Computed values

We ran PET-OMat-S (machine-learned potential) on ZrTi2VSi4 (Pmmm) and found that its lowest optical phonon at the zone centre (negative if imaginary) is -34.97 cm⁻¹.
When CdSnO3 (R32, no. 155) (+1.5% biaxial strain in the (0001) plane) is calculated with HSE06, the calculated smallest direct gap is 2.114 eV. Measurements on unstrained CdSnO3 (Pnma) find an optical gap of 3.0 eV (at an unstated temperature).
We ran PBE on Hf3ZrO8 (Amm2, no. 38) and found that its energy of formation is -3.4 eV/atom.
We ran PBE on NaLiNi2O4 (P2/m) and found that its density is 4.663 g/cm³, its mean distance to the nearest neighbour is 2.007 Å, its lattice constant a is 5.169 Å, its lattice constant b is 2.933 Å, its lattice constant c is 5.231 Å and its β of the conventional cell is 108.4 °.
When VTi2ZrN4 (P2/m, no. 10) (-2% biaxial strain in the (010) plane) is calculated with PBEsol, the density of states within about 0.2 eV of the Fermi level is 0.462 states/eV per atom, the spin polarisation near the Fermi level is 1.28 %, the largest spin moment on one atom is 0.370 μB, the energy relative to the unstrained cell is 14.59 meV/atom and the mean in-plane stress, positive in tension is -11.98 GPa.
We ran PBEsol0 on AgCu3O2 (Cmce, no. 64) (+2% uniaxial strain along [100], other dimensions held) and found that its calculated band gap is 2.6 eV.
We ran r2SCAN on KLaNbRuO6 (F-43m, no. 216) (remark: doubtful) and found that its density of states within about 0.2 eV of the Fermi level is 0.269 states/eV per atom, its spin polarisation near the Fermi level is -99.49 % and its largest spin moment on one atom is 0.806 μB.
When Hf2Zr3O10 (R-3m, no. 166) (at 5 GPa) is calculated with PBE, the volume is 11 Å³/atom.
We ran PBE on TaNb2Ru3 (P4/mmm, no. 123) (-3.6% biaxial strain in the (100) plane) and found that its lattice constant c is 9.890 Å, its density is 11.81 g/cm³, its mean distance to the nearest neighbour is 2.719 Å, its shortest distance from Ta to its first shell of neighbours is 2.703 Å, its longest distance from Ta to its first shell of neighbours is 2.703 Å and its strain normal to the (100) plane is 5.515 %.
We ran PBE+U on MnPdF4 (I4/mcm, no. 140) and found that its largest spin moment on one atom is 4.690 μB.
We ran HSE06@PBE on Ta2O5 (Cmmm, no. 65) (+1.5% uniaxial strain along [001]) and found that its calculated smallest direct gap is 4.413 eV. In the lab, unstrained Ta2O5 (Amm2) shows a band gap of 4.0 eV (powder, diffuse reflectance).
We ran PBE on ZnAl6SiN8 (Pm) (-1.5% biaxial strain in the (010) plane) and found that its energy relative to the unstrained cell is 5.713 meV/atom and its mean in-plane stress, positive in tension is -5.747 GPa.
When alpha-PbO2-type GeO2 is calculated with B3LYP, the calculated band gap is 3.5 eV. Experiment gives GeO2 (rutile, P42/mnm) a band gap of 4.68 eV (10 K, optical absorption).
When WS2 (P63/mmc, no. 194) (+2% biaxial strain in the (0001) plane) is calculated with PBE+D3(BJ), the lattice constant a is 3.217 Å, the lattice constant c is 12.05 Å, the density is 7.624 g/cm³, the mean distance to the nearest neighbour is 2.421 Å, the shortest distance from W to its first shell of neighbours is 2.421 Å and the longest distance from W to its first shell of neighbours is 2.421 Å. In experiments on unstrained WS2 (2H, P63/mmc), a = 3.154 Å. In experiments on unstrained WS2 (hexagonal, P63/mmc), the density is 7.6 g/cm³ (298 K).
When WReS4 (P-6m2, no. 187) (at 4 GPa) is calculated with LDA, the density of states within about 0.2 eV of the Fermi level is 0.526 states/eV per atom and the largest spin moment on one atom is 0.000 μB.
When LaNdO3 (P3m1, no. 156) (+1% biaxial strain in the (0001) plane) is calculated with PBE, the net moment is 0.6 μB/atom.
We ran PBE on TiGaAl2Sb4 (P-4m2) and found that its net moment is 0.1 μB/atom.
We ran PBE+D3(BJ) on MoReS4 (P-6m2, no. 187) and found that its energy of formation is -0.7 eV/atom.
When PAsO4 (Pnma, no. 62) is calculated with PBE+D3(BJ), the volume is 13 Å³/atom. As measured, it has a volume of 12.71 Å³/atom (diffraction).
When Sc3GaAs4 (P3m1, no. 156) is calculated with r2SCAN, the volume is 25 Å³/atom.
When B2 TiRu is calculated with vdW-DF-cx, the volume is 14 Å³/atom. In experiments on it, the volume is 14.42 Å³/atom (diffraction).
We ran SevenNet-l3i5 (machine-learned potential) on NiO (P42/mmc, no. 131) (-2% uniaxial strain along [100]) (remark: without LO-TO splitting) and found that its top optical phonon is 498 cm-1. Experimentally, unstrained NiO (R-3m) has a highest zone-centre phonon of 398.6 cm⁻¹ (295 K, infrared reflectivity).
When Zr2Fe2AsI (R3m) is calculated with MACE-MPA-0 (machine-learned potential) (remark: without LO-TO splitting), the top optical phonon is 246 cm-1.
When Pb2SbVO6 (Pmm2) (+1% uniaxial strain along [010]) is calculated with PBEsol, the volume is 13 Å³/atom.
When GeSi2O6 (C222) (+1.6% uniaxial strain along [001]) is calculated with vdW-DF-cx, the energy relative to the unstrained cell is 0.786 meV/atom and the uniaxial stress, positive in tension is 1.093 GPa.
When a sheet of GeSnSSe3 (on the lattice of TiSnSSe3) is calculated with r²SCAN+SOC (remark: doubtful), the ionization energy is 6.0 eV.
When MgO (P4/mmm, no. 123) is calculated with rev-vdW-DF2, the highest zone-centre vibration of the computed cell is 649.7 cm⁻¹.
When Ta3Ru3P2 (Pm) is calculated with PET-OMat-S (machine-learned potential) (remark: doubtful: it relaxed to a cell whose proportions differ from the given one's by over 8%), the volume is 15 Å³/atom.
When MoO3 (Cmcm) (-0.8% biaxial strain in the (010) plane) is calculated with rev-vdW-DF2 (remark: doubtful: the gap is so narrow that the bands may be crossed or inverted), the calculated band gap is 0.1 eV. As measured, unstrained MoO3 (orthorhombic alpha-MoO3, Pnma) has a band gap of 3.2 eV.
When GaVC2 (P3m1) (-2.25% uniaxial strain along [0001]) is calculated with PBE, the lattice constant a is 3.320 Å, the lattice constant c is 15.18 Å, the density is 4.972 g/cm³, the mean distance to the nearest neighbour is 1.913 Å, the shortest distance from C to its first shell of neighbours is 1.823 Å and the longest distance from C to its first shell of neighbours is 2.119 Å.
When Cs3NbO8 (I-42m, no. 121) is calculated with PBE0@PBE, the calculated smallest direct gap is 6.080 eV.
We ran r2SCAN on Na6Cr7O14 (R-3, no. 148) and found that its largest spin moment on one atom is 2.880 μB.